DFT results

Q: What does DFT (PBE) give for a free-standing 2D crystal of Ge₄NH₄I?
A: The theoretical smallest direct gap is 1.278 eV.

Q: What does DFT (PBEsol) give for PbCd2Te3 in P3m1?
A: The formation energy is -0.27 eV per atom.

Q: What does DFT (PBEsol) give for ZrGe3O8 in Pmmm (remark: doubtful: it includes the strain energy of another functional's geometry)?
A: The formation energy is -2.07 eV per atom.

Task: estimate the DFT (PBE) result for RuNbO₄ in No. 65.
Answer: formation energy -1.84 eV per atom

Q: What does r2SCAN meta-GGA give for A15 triniobium germanide?
A: The volume is 17.0 Å³ per atom.
In experiments on it, the volume is 17.25 Å³/atom (diffraction).

Task: estimate the DFT (PBE) result for magnesium aluminium oxide in No. 74 ((010) plane strained biaxially by -1.2%).
Answer: longest distance from O to its first shell of neighbours 2.038 Å and strain normal to the (010) plane 0.685 %

Task: estimate the DFT (PBEsol) result for CuZnS₂ in No. 115.
Answer: lowest optical phonon at the zone centre (negative if imaginary) 93.44 cm⁻¹

Q: What does GFN1-xTB (tight binding) give for TiMo₂NbS₈ in No. 156 (under biaxial strain of +2% in the (0001) plane, other dimensions fixed)?
A: The density of states within about 0.4 eV of the Fermi level is 0.460 states/eV per atom, the energy relative to the unstrained cell is 7.646 meV/atom and the mean in-plane stress, positive in tension is 3.303 GPa.

Task: estimate the DFT (PBEsol) result for ZrTi₄N₅ in No. 87 (under uniaxial strain of -1.5% in the [100] direction).
Answer: volume 9.8 Å³ per atom

Q: What does CHGNet 0.3.0 (machine-learned potential) give for CaF2-type cobalt disilicide (under uniaxial strain of +1.2% in the [111] direction)?
A: The energy relative to the unstrained cell is 0.483 meV/atom and the uniaxial stress, positive in tension is 1.207 GPa.

Q: What does PET-MAD-S 1.6+D3(BJ) (machine-learned potential) give for edgarbaileyite (Hg₆Si₂O₇) (under uniaxial strain of +1.6% in the [100] direction)?
A: The volume is 16.6 Å³ per atom.
As measured, unstrained Hg6Si2O7 (C2/m) has a volume of 16.74 Å³/atom (diffraction).

Task: estimate the rigid-ion Morse (force field) result for Mg₃ZnO₄ in No. 65 ((001) plane strained biaxially by -2%).
Answer: lowest optical phonon at the zone centre (negative if imaginary) 176.2 cm⁻¹

Task: estimate the DFT (PBEsol) result for PbCdH₄ in No. 123 (pressurized to 6 GPa).
Answer: density of states within about 0.2 eV of the Fermi level 0.105 states/eV per atom

Q: What does DFT (PBEsol) give for aluminum(III) oxide in No. 160?
A: The mean electron effective mass is 0.37 electron masses.

Q: What does DFT (PBEsol) give for In₂GaSb₃ in No. 119 (remark: without LO-TO splitting)?
A: The highest zone-center phonon frequency is 200 cm⁻¹.

Task: estimate the AM05 result for Co2ZrPt2 in I4/mmm.
Answer: net magnetic moment 0.62 μB per atom

Q: What does DFT (PBE) give for Cu₂InAlO₄ in No. 164 (remark: doubtful)?
A: The hole mass (harmonic mean over directions) is 3.372 m_e.

Task: estimate the DFT (PBEsol) result for ScInAlN₃ in No. 156 (under biaxial strain of +2% in the (0001) plane, other dimensions fixed).
Answer: energy relative to the unstrained cell 13.33 meV/atom and mean in-plane stress, positive in tension 9.825 GPa

Task: estimate the DFT (PBE) result for hexagonal nickel sulphide ((0001) plane strained biaxially by +2.4%).
Answer: volume 13.8 Å³ per atom
As measured, unstrained NiS (P63/mmc) has a volume of 13.60 Å³/atom (diffraction).

Q: What does BLYP+D3(BJ) give for In2O3 in R-3 (+3.6% shear strain between [0001] and [11-20]) (remark: doubtful)?
A: The hole mass (harmonic mean over directions) is 2.362 m_e.

Task: estimate the PET-OMat-S (machine-learned potential) result for beta-trisilicon tetranitride (uniaxial strain ∥ [11̄00]: +2.4%, transverse dimensions constant).
Answer: energy relative to the unstrained cell 7.384 meV/atom and uniaxial stress, positive in tension 9.270 GPa

Task: estimate the DFT-LDA result for Ca₂Sn₂Se₃Te₃ in No. 8.
Answer: volume 28.7 Å³ per atom

Q: What does DFT (PBEsol) give for FeWSn₂ in No. 4 ((010) plane strained biaxially by +2.4%)?
A: The volume is 18.1 Å³ per atom.

Task: estimate the DFT-LDA result for Ru4GeSi3 in R3.
Answer: theoretical band gap 0.17 eV

Task: estimate the DFT (PBE) result for VWC2 in P-6m2 (+4.5% shear strain between [1-100] and [0001]) (remark: doubtful: it includes the strain energy of another functional's geometry).
Answer: energy relative to the unstrained cell 9.669 meV/atom

Task: estimate the rev-vdW-DF2 result for In₂ClI in No. 38.
Answer: theoretical smallest direct gap 1.252 eV

Task: estimate the DFT (PBE) result for CdHgTe₂ in No. 31 (remark: without LO-TO splitting).
Answer: highest zone-center phonon frequency 138 cm⁻¹

Task: estimate the DFT-LDA result for Mn₂IrCo in No. 12 (pressurized to 7.5 GPa) (remark: not the ground state).
Answer: density of states within about 0.2 eV of the Fermi level 1.401 states/eV per atom, mean Fermi velocity 2.946 10⁵ m/s and largest spin moment on one atom 0.001 μB

Task: estimate the SevenNet-l3i5+D3(BJ) (machine-learned potential) result for titanium(IV) oxide-II in No. 60 (under uniaxial strain of -1% in the [001] direction).
Answer: volume 10.3 Å³ per atom
In experiments on unstrained TiO2 (P42/mnm), the volume is 10.39 Å³/atom (diffraction).

Q: What does MACE-MPA-0 (machine-learned potential) give for Ag₂TaNbO₆ in No. 146?
A: The volume is 12.7 Å³ per atom.

Task: estimate the MACE-MPA-0 (machine-learned potential) result for MgSc₂HfO₆ in No. 164 (remark: doubtful: it relaxed to a cell whose proportions differ from the given one's by over 8%).
Answer: lowest optical phonon at the zone centre (negative if imaginary) 43.08 cm⁻¹

Task: estimate the MS2 result for ScAl₂Sb₃ in No. 187.
Answer: density of states within about 0.2 eV of the Fermi level 0.422 states/eV per atom